Calculated properties

[PBEsol] HfO2: the (−111) surface of monoclinic HfO2 with 2 F and 1 H added, structure 2b8118: energy from the start = -0.13 eV
[r²SCAN+rVV10] Cs2S (space group P-3m1): volume = 44.0 Å³ per atom [experiment: Cs2S (Pnma): volume = 39.93 Å³/atom (diffraction)]
[r2SCAN meta-GGA] ScNiP (space group Pnma): density = 5.39 g/cm³, energy above competing phases = -68 meV/atom, cohesive energy = 5.30 eV/atom, states at Fermi level = 0.05 per eV per atom
[PBEsol] BN: monolayer hexagonal BN with 1 B, 1 F and 1 O added, and 2 N removed, structure dccd64: energy from the start = 0.01 eV